First-principles data

Au4In7Sb (Amm2) (at 1 GPa) was studied in PET-OMAD-S (machine-learned potential), where its volume equals 23.3 A^3/atom.

Within PBE, Ba2SrZr2SnO9 (No. 156) (+2% biaxial strain in the (0001) plane, other dimensions held) (remark: doubtful) is found to have an energy relative to the unstrained structure of 11.64 meV/atom.

Within PBEsol, anti-Ruddlesden-Popper Ba4Bi2O is found to have a density of 6.361 g/cc, a ⟨dNN⟩ of 3.029 Å, a unit-cell parameter a of 5.290 Å, a cell parameter along the c axis of 18.34 Å and a mean bond length between the Bi site and its 9 nearest neighbours of 3.703 Å. Experiment gives it a = 5.266 Å (single crystal, 298 K, single-crystal X-ray diffraction).

Within HSE03, Zn2SSe (P3m1) is found to have a computed band gap of 2.53 eV.